First-principles data

According to CHGNet 0.3.0 (machine-learned potential), YSr2TaO6 (P4/mmm) (at a pressure of 12 GPa) has an atomic volume of 14.0 Å^3/atom. When YSr2TaO6 (P21/c) at ambient pressure is measured, the volume is 14.04 Å³/atom (293 K, diffraction).
According to PET-MAD-S 1.6 (machine-learned potential), hafnium nitride (HfN) (P63/mmc) (-0.8% [0001] uniaxial strain) has an atomic volume of 11.4 Å^3/atom. As measured, unstrained HfN (Fm-3m) has a volume of 11.53 Å³/atom (diffraction).
According to DFT-LDA, ordered CdS0.75Se0.25 (P3m1) (at a pressure of 4 GPa) has an atomic volume of 23.8 Å^3/atom.
At the PET-OMat-S (machine-learned potential) level, B2NP (Cm) shows an atomic volume of 9.0 Å^3/atom.